Simulation summary

With r²SCAN, we obtain for MoWCoNi [P4/nmm] (1 + 1 superlattice) (remark: doubtful) a formation energy of 0.09 eV per atom. Calculations on ScInN₂ [Pmm2] (3 + 3 superlattice) with SevenNet-0 (machine-learned potential) yield a formation energy of -0.82 eV per atom. Calculations on NbMoWAl [P4/mmm] (1 + 1 superlattice) with mBEEF (remark: doubtful: it includes the strain energy of another functional's geometry) yield a formation energy of -0.01 eV per atom. Calculations on Ba₄PbP [P4/mmm] with HSE06 yield a formation energy of -0.76 eV per atom. Experiment gives Zr2Si (I4/mcm) a formation enthalpy of -210 kJ/mol (298 K). Calculations on Zr2Si [P4/nmm] with AM05 (remark: doubtful: it includes the strain energy of another functional's geometry) yield a formation energy of -0.74 eV per atom. With HSE06, we obtain for SrInBi₂ [P4/mmm] a formation energy of -0.47 eV per atom. With vdW-DF-cx, we obtain for Co₂Cu₂NiAg [Cm] (2 + 2 superlattice) (remark: doubtful: it includes the strain energy of another functional's geometry) a formation energy of 0.21 eV per atom. With SOGGA, we obtain for Na₂SrSeS [P3m1] (1 + 1 superlattice) a formation energy of -1.40 eV per atom. Calculations on VPdPt4 [C2/m] with r²SCAN+SOC (remark: doubtful: it includes the strain energy of another functional's geometry) yield a formation energy of -0.30 eV per atom. Calculations on TaNbTe₄ [P3m1] (2 + 2 superlattice) with rev-vdW-DF2 (remark: doubtful: it includes the strain energy of another functional's geometry) yield a formation energy of -0.34 eV per atom. With r²SCAN-L, we obtain for YNi₂Si₂ [P4/nmm] (remark: doubtful: it includes the strain energy of another functional's geometry) a formation energy of -0.80 eV per atom. Calculations on Mg4Ta2Pd3Pt3 [Pmma] (2 + 2 superlattice) with HSE06 yield a formation energy of -0.78 eV per atom. Calculations on FrCsPtH₂ [I4mm] (1 + 1 superlattice) with PET-MAD-S 1.6+D3(BJ) (machine-learned potential) yield a formation energy of -0.37 eV per atom. With HSE06, we obtain for Ti₄Ag [I4/mmm] a formation energy of 0.03 eV per atom. With GGA-PBEsol, we obtain for BaSrCu6Si2 [P21/m] (2 + 2 superlattice) a formation energy of -0.17 eV per atom. In experiments on FeCo2Ge (Fm-3m), the formation enthalpy is -46.39 kJ/mol, or -0.1202 eV/atom (powder, 298 K, high-temperature direct synthesis calorimetry). Calculations on Heusler FeCo2Ge [Fm-3m] with HSE06 yield a formation energy of -0.37 eV per atom.